Task: estimate the r²SCAN result for Ru5Rh [C2/m] (+2.4% biaxial strain in the (001) plane).
Answer: distance from Rh to its farthest first-shell neighbor 2.790 Å and strain perpendicular to the (001) plane -1.087 %

Q: What does CHGNet 0.3.0 (machine-learned potential) give for La2RuAlO6 [P4/mmm]?
A: The frequency of the lowest Γ-point optical mode (negative values denote imaginary frequencies) is -251.8 cm⁻¹.

Q: What does PBE+D3(BJ) give for ReWS2Se2 [P3m1]?
A: The cell volume per atom is 18.3 Å³ per atom.

Task: estimate the GGA-PBEsol result for MnFePt6 [P4/mmm] (+1.5% biaxial strain in the (100) plane) (remark: doubtful).
Answer: spin polarisation in the vicinity of the Fermi level 0.79 %

Task: estimate the GGA-PBEsol result for nickel diarsenide [#225].
Answer: bulk modulus B0 129 GPa

Task: estimate the PET-OMat-S (machine-learned potential) result for VMoN2 [#194].
Answer: formation enthalpy -0.86 eV per atom

Task: estimate the PET-OMat-S (machine-learned potential) result for GeSiC [#44] (+1% biaxial strain in the (001) plane).
Answer: cell volume per atom 14.7 Å³ per atom

Task: estimate the r²SCAN result for an ultrathin sheet of GeBiSbTe4.
Answer: computed lowest direct bandgap 0.663 eV

Q: What does GGA-PBE give for rock-salt zirconium nitride?
A: The bulk modulus B0 is 250 GPa.
Experiment gives it a bulk modulus of 216 GPa (single crystal, from measured single-crystal elastic constants).

Q: What does PET-MAD-S 1.6 (machine-learned potential) give for In2GaAs3 [#119]?
A: The cell volume per atom is 26.5 Å³ per atom.

Task: estimate the rVV10 result for CdGe2SnO5 [#156].
Answer: density of states within about 0.2 eV of the Fermi energy 0.095 states/eV per atom

Q: What does GGA-PBE give for Li5SbO5 [#12]?
A: The cell volume per atom is 10.4 Å³ per atom.
Experiment gives it a volume of 9.64 Å³/atom (diffraction).

Q: What does PBE+D3(BJ) give for HfZrS2Se2 [#6] (+1.6% uniaxial strain along [010])?
A: The distance from Zr to its farthest first-shell neighbor is 2.700 Å and the average strain perpendicular to the loading direction is -0.296 %.

Q: What does GGA-PBE give for CrMo3N2 [#12]?
A: The cell volume per atom is 11.7 Å³ per atom.

Task: estimate the PBE+U result for Ba4Co2O7 [#64].
Answer: formation enthalpy -2.39 eV per atom

Task: estimate the GGA-PBE result for WReS2Te2 [P-6m2] (remark: doubtful: it includes the strain energy of another functional's geometry).
Answer: formation enthalpy -0.08 eV per atom

Task: estimate the AM05 result for VSiC2 [P3m1].
Answer: cell volume per atom 10.9 Å³ per atom

Task: estimate the GGA-PBE result for LiPdGa2 [#225].
Answer: density of states within about 0.2 eV of the Fermi energy 0.261 states/eV per atom and mean carrier speed at the Fermi energy 10.06 10⁵ m/s

Q: What does GFN1-xTB (tight binding) give for Ti3HfCN3 [#38] (remark: without LO-TO splitting)?
A: The top zone-centre optical mode is 592 cm⁻¹.

Q: What does LDA give for cristobalite-type germanium dioxide [#92] (+2.4% biaxial strain in the (001) plane, other dimensions held)?
A: The strain energy is 2.527 meV/atom and the average in-plane normal stress (+ tensile, − compressive) is 1.192 GPa.

Task: estimate the LDA result for vanadium nitride [#189] (remark: doubtful: it includes the strain energy of another functional's geometry).
Answer: formation enthalpy -1.63 eV per atom
Experimentally, VN (face centred cubic, Fm-3m) has a formation enthalpy of -218 kJ/mol, or -1.13 eV/atom.

Task: estimate the AM05 result for MgZrH3 [#63].
Answer: density of states within about 0.2 eV of the Fermi energy 0.261 states/eV per atom

Task: estimate the PET-OMAD-S+D3(BJ) (machine-learned potential) result for Hf2ZrTiO8 [#25] (at 3 GPa).
Answer: cell volume per atom 10.3 Å³ per atom

Task: estimate the PW91 result for gallium-I (-2.4% uniaxial strain along [010]).
Answer: density of states within about 0.2 eV of the Fermi energy 0.230 states/eV per atom